Calculated properties

- RaCd2Sb2 [P-3m1]: mBEEF calculated ε(lowest unoccupied) − ε(highest occupied) 0.000 eV
- In3 Ir1 Rh1 Ti3 [P-6], V_Ti^{0} defect, 24-atom cell, from the pure elements: TM (remark: doubtful: it includes the strain energy of another functional's geometry) energy of formation 3.0 eV
- Hg2 S3 Se3 Zn4 [P1], Cd_Zn defect (site 2 of 4), 1 in 8: r²SCAN cell length a 4.030 Å, b lattice parameter 6.654 Å, c-axis length 10.74 Å, ⟨d_NN⟩ (dopant site, 4-fold coordination) 2.582 Å, volume change per atom 2.188 %
- Al1 Cu1 Mg3 Pd1 Y3 [P3], Y_i^{0} defect, 27-atom cell, from the pure elements: r²SCAN energy of formation 2.7 eV
- In4 Ir1 Pd3 [P4/mmm]: r²SCAN cell length a 3.145 Å, c-axis length 13.94 Å
- As3 S2 Te1 Y6 [C2/m], Te_As^{0} defect (site 1 of 2), 36-atom cell: HSE06 electronic DOS in a window of about ±0.4 eV centered on the Fermi energy 0.298 states/eV per atom
- Sc1 Te1 [P4/nmm]: r²SCAN atomic volume 26 Å3/atom [experimental value: Sc1 Te1 (P63/mmc): volume 24.71 Å³/atom (293 K, diffraction)]
- Pb2SeTe [Pm], Sb substituting for Te (site 2 of 3), 1 in 6: HSE06 calculated largest spacing between adjacent energy levels near the Fermi level 0.686 eV, calculated ε(lowest unoccupied) − ε(highest occupied) 0.000 eV [experimental value: undoped PbSe0.5Te0.5 (alloy, Fm-3m): band gap 0.3 eV (300 K, optical gap)]